DFT results

CdNiSn2 (P-3m1, no. 164) by vdW-DF2 → calculated band gap 0.00 eV
HfPtS4 (P2/m) by hybrid DFT (HSE06) (remark: doubtful: the cell's symmetry or starting geometry may have kept it from a lower structure) → calculated band gap 1.34 eV
BiLa, (001) film, thickness ~10 Å, Lu replacing the outermost La atoms by PW91 → calculated band gap 0.00 eV
In2AlNAs2 (Imm2), (100) surface, 7.7 Å film by DFT (PBEsol) → calculated band gap 0.17 eV
AsCs2H4O8P (Pm, no. 6) by r²SCAN+rVV10 → calculated band gap 5.04 eV
Li2ZnSi3 (P3m1), (11-20) surface, 4.1 Å film by DFT (PBE) (remark: doubtful: the gap is so narrow that the bands may be crossed or inverted) → calculated band gap 0.10 eV
rosiaite (O6PbSb2) by HSE06@PBE → calculated band gap 3.07 eV [experiment: band gap = 3.54 eV (powder, UV-vis diffuse reflectance)]
PtS4Sn (P2/m, no. 10), sheet, 1L by PBE+D3(BJ) → calculated band gap 1.22 eV
wurtzite ZnO (P63mc), (10-10) surface, 5.7 Å film by DFT (LDA) → calculated band gap 1.33 eV [experiment: bulk ZnO (wurtzite, P63mc): band gap = 3.4 eV (300 K)]
AsNb (I41md, no. 109), (110) facet, 3.6-Å-thick slab by HSE03 → calculated band gap 0.00 eV [experiment: bulk AsNb (I41md): band gap = 0 eV (a metal, no gap)]
B1 BrRb, (110) facet, 7.4-Å-thick slab by DFT (PBE) → calculated band gap 3.47 eV [experiment: bulk BrRb (rocksalt, Fm-3m): band gap = 7.4 eV]
ClHLi2 (R-3m, no. 166), (10-10) facet, 3.8-Å-thick slab by PBE+D3(BJ) → calculated band gap 3.57 eV
Cu2InSb (P-6m2, no. 187), (11-20) facet, 10.5-Å-thick slab by AM05 → calculated band gap 0.00 eV
ordered Mg0.25Hg0.25Zn0.5O (P3m1, no. 156), (11-20) facet, 8.4-Å-thick slab by WC → calculated band gap 0.84 eV
Hf3SSe5 (Cm, no. 8), sheet, 3-layer by PBE+D3(BJ) → calculated band gap 0.44 eV
IOY (P4/nmm, no. 129), sheet, 1L by PBE+D3(BJ) → calculated band gap 3.53 eV